PBE run on Si3GeSn2 [Imm2] finished: lattice constant a = 4.126 angstrom, cell length b = 4.172 angstrom, cell length c = 17.86 angstrom
PBEsol run on ZrTi2N3 [No. 139], Mo incorporated on the Zr sublattice (MoZr), 1-in-5 replacement finished: lattice constant a = 3.063 angstrom, cell length c = 12.93 angstrom, average distance from the dopant site to its 6 nearest neighbors = 2.168 angstrom, relative change in mean atomic volume = -1.689 %
PBE run on SrGaAl2Si [P-3m1] finished: lattice constant a = 4.185 angstrom, cell length c = 15.52 angstrom, D_calc = 3.377 g/cm^3, mean nearest-neighbour distance = 2.701 angstrom, minimum distance between any two atoms = 2.561 angstrom
PBE run on Rb2WCl6 [No. 225] finished: lattice constant a = 10.20 angstrom; vs measured: a = 9.957 Å (293 K, diffraction)
r2SCAN run on SrInCdSb2 [P3m1], Sn substituting for Sb (next to 1 Cd and 3 In), 8.33% Sn finished: lattice constant a = 4.956 angstrom, cell length c = 7.507 angstrom, average distance from the dopant site to its 4 nearest neighbors = 2.927 angstrom, relative change in mean atomic volume = -0.397 %
PBE run on CuPt-ordered InGaSb2 [No. 160], Sn incorporated on the In sublattice (SnIn), 1-in-7 replacement finished: lattice constant a = 4.560 angstrom, cell length c = 22.37 angstrom, average distance from the dopant site to its 4 nearest neighbors = 2.868 angstrom, relative change in mean atomic volume = 0.782 %
PBEsol run on K4HgP2 [No. 166], with +0.8% equibiaxial strain applied parallel to (0001) finished: lattice constant a = 5.654 angstrom, cell length c = 26.81 angstrom; vs measured: unstrained K4HgP2 (R-3m): a = 5.671, c = 26.977 Å (diffraction)
PBEsol run on Cd7ZnSe8 [No. 156], Al incorporated on the Cd sublattice (AlCd) (site 5 of 7), 1-in-21 replacement finished: lattice constant a = 4.267 angstrom, cell length c = 27.86 angstrom, average distance from the dopant site to its 4 nearest neighbors = 2.430 angstrom, relative change in mean atomic volume = -0.160 %
PBEsol run on Ga2InAsSb2 [No. 119] finished: lattice constant a = 5.506 angstrom, cell length c = 9.052 angstrom, D_calc = 6.930 g/cm^3, mean nearest-neighbour distance = 2.852 angstrom, minimum distance between any two atoms = 2.851 angstrom
PBE run on CdZn3O4 [No. 156] finished: lattice constant a = 3.348 angstrom, cell length c = 11.01 angstrom, D_calc = 5.788 g/cm^3, mean nearest-neighbour distance = 2.013 angstrom, minimum distance between any two atoms = 1.971 angstrom
PBE run on PbCdTe2 [Pmn21] finished: lattice constant a = 4.678 angstrom, cell length b = 12.16 angstrom, cell length c = 4.899 angstrom, D_calc = 6.850 g/cm^3, mean nearest-neighbour distance = 2.950 angstrom, minimum distance between any two atoms = 2.850 angstrom
PBE run on Cd4Zn2Se3Te3 [No. 8], Al incorporated on the Cd sublattice (AlCd) (site 4 of 4), with 25% aluminum finished: lattice constant a = 16.26 angstrom, cell length b = 4.518 angstrom, cell length c = 10.27 angstrom, average distance from the dopant site to its 4 nearest neighbors = 2.586 angstrom, relative change in mean atomic volume = -1.481 %
PBEsol run on IrO2 (iridium(IV) oxide), (100) film, ca. 11 Å thick finished: lattice constant a = 3.151 angstrom, cell length b = 4.467 angstrom, mean nearest-neighbour distance = 1.955 angstrom, vertical height h between the lowest and highest atoms = 10.97 angstrom
PBEsol run on NbMo2 [P-3m1], under +2.4% of biaxial strain in the (0001) plane ({111} on the underlying cubic axes) finished: lattice constant a = 4.575 angstrom, cell length c = 2.699 angstrom
PBEsol run on HfTi3O8 [P2], F substituting for O (site 3 of 4), 12.5% F finished: lattice constant a = 4.673 angstrom, cell length b = 5.579 angstrom, cell length c = 5.018 angstrom, average distance from the dopant site to its 3 nearest neighbors = 2.147 angstrom, relative change in mean atomic volume = 2.430 %
PBEsol run on sinoite (disilicon dinitride oxide), Cl incorporated on the O sublattice (ClO), 1-in-6 replacement finished: lattice constant a = 9.265 angstrom, cell length b = 5.524 angstrom, cell length c = 4.864 angstrom, average distance from the dopant site to its 2 nearest neighbors = 2.213 angstrom, relative change in mean atomic volume = 3.697 %
LDA run on AgCuAl6 [No. 123], Zn incorporated on the Cu sublattice (ZnCu), 1-in-4 replacement finished: lattice constant a = 5.581 angstrom, cell length c = 3.942 angstrom, average distance from the dopant site to its 12 nearest neighbors = 2.798 angstrom, relative change in mean atomic volume = 0.715 %
PBEsol run on PtAg3 [No. 221] finished: lattice constant a = 4.009 angstrom, D_calc = 13.37 g/cm^3, mean nearest-neighbour distance = 2.834 angstrom, minimum distance between any two atoms = 2.834 angstrom
PBE+D3(BJ) run on Hg2PBr [No. 160] finished: lattice constant a = 4.334 angstrom, cell length c = 22.00 angstrom, D_calc = 7.130 g/cm^3, mean nearest-neighbour distance = 2.578 angstrom, average spacing between adjacent layers = 7.332 angstrom
PBEsol run on MgZnO2 [Amm2], B substituting for Zn (site 3 of 3), 1 in 6 finished: lattice constant a = 4.122 angstrom, cell length b = 4.333 angstrom, cell length c = 13.09 angstrom, average distance from the dopant site to its 6 nearest neighbors = 1.972 angstrom, relative change in mean atomic volume = 1.953 %
rev-vdW-DF2 run on PtSSe [No. 156] finished: lattice constant a = 3.681 angstrom, cell length c = 19.79 angstrom
rev-vdW-DF2 run on Bi2Se [No. 164], Fe incorporated on the Bi sublattice (FeBi) (site 3 of 4), with 4.17% iron finished: lattice constant a = 4.233 angstrom, cell length c = 23.50 angstrom, average distance from the dopant site to its 6 nearest neighbors = 2.854 angstrom, relative change in mean atomic volume = -2.322 %
PBEsol run on RhCuAl4 [No. 97], Mn incorporated on the Cu sublattice (MnCu), 1-in-4 replacement finished: lattice constant a = 5.969 angstrom, cell length c = 5.040 angstrom, average distance from the dopant site to its 10 nearest neighbors = 2.520 angstrom, relative change in mean atomic volume = 0.486 %
PBEsol run on Pt2Al3 [No. 164] finished: lattice constant a = 4.213 angstrom, cell length c = 5.184 angstrom, D_calc = 9.815 g/cm^3, mean nearest-neighbour distance = 2.516 angstrom, minimum distance between any two atoms = 2.501 angstrom; vs measured: a = 4.207, c = 5.173 Å (Ni2Al3 type, powder XRD with LaB6 standard); Pt2Al3 (phase not stated): density = 9.862 g/cm³ (phase stable below 1794 K, X-ray)
PBEsol run on CsKHCl [No. 99], S incorporated on the Cl sublattice (SCl), 1-in-8 replacement finished: lattice constant a = 4.355 angstrom, cell length c = 6.793 angstrom, average distance from the dopant site to its 6 nearest neighbors = 3.137 angstrom, relative change in mean atomic volume = -1.083 %
PBE run on LiHgP [No. 160], with +3% equibiaxial strain applied parallel to (111) finished: lattice constant a = 4.486 angstrom, cell length c = 10.49 angstrom
PBE run on C11b tungsten silicide, vanadium incorporated on the W sublattice, with 20% vanadium finished: lattice constant a = 3.216 angstrom, cell length c = 7.867 angstrom, average distance from the dopant site to its 10 nearest neighbors = 2.590 angstrom, relative change in mean atomic volume = -1.099 %
PBEsol run on GaAlN2 [No. 31], Fe incorporated on the Ga sublattice (FeGa), 1-in-8 replacement finished: lattice constant a = 3.147 angstrom, cell length b = 5.452 angstrom, cell length c = 5.092 angstrom, average distance from the dopant site to its 4 nearest neighbors = 1.954 angstrom, relative change in mean atomic volume = 0.081 %
PBEsol run on InGa2N3 [No. 36], Al incorporated on the In sublattice (AlIn), 1-in-4 replacement finished: lattice constant a = 3.255 angstrom, cell length b = 16.99 angstrom, cell length c = 5.305 angstrom, average distance from the dopant site to its 4 nearest neighbors = 1.933 angstrom, relative change in mean atomic volume = -3.055 %
PBE run on SiCO4 [No. 20] finished: lattice constant a = 6.338 angstrom, cell length b = 6.343 angstrom, cell length c = 6.305 angstrom, D_calc = 2.728 g/cm^3, mean nearest-neighbour distance = 1.433 angstrom, minimum distance between any two atoms = 1.389 angstrom
PBE+D3(BJ) run on WSeS (tungsten sulfide selenide) [No. 187], Cl incorporated on the S sublattice (ClS), 1-in-8 replacement finished: lattice constant a = 3.218 angstrom, cell length c = 12.48 angstrom, average distance from the dopant site to its 3 nearest neighbors = 2.537 angstrom, relative change in mean atomic volume = 0.300 %
PBE run on β-iron monoboride [No. 62] finished: lattice constant a = 5.444 angstrom, cell length b = 2.947 angstrom, cell length c = 4.005 angstrom, D_calc = 6.891 g/cm^3, mean nearest-neighbour distance = 1.968 angstrom, minimum distance between any two atoms = 1.791 angstrom; vs measured: a = 5.501, b = 2.948, c = 4.06 Å (powder X-ray diffraction, on the paper's own axes), density = 6.75 g/cm³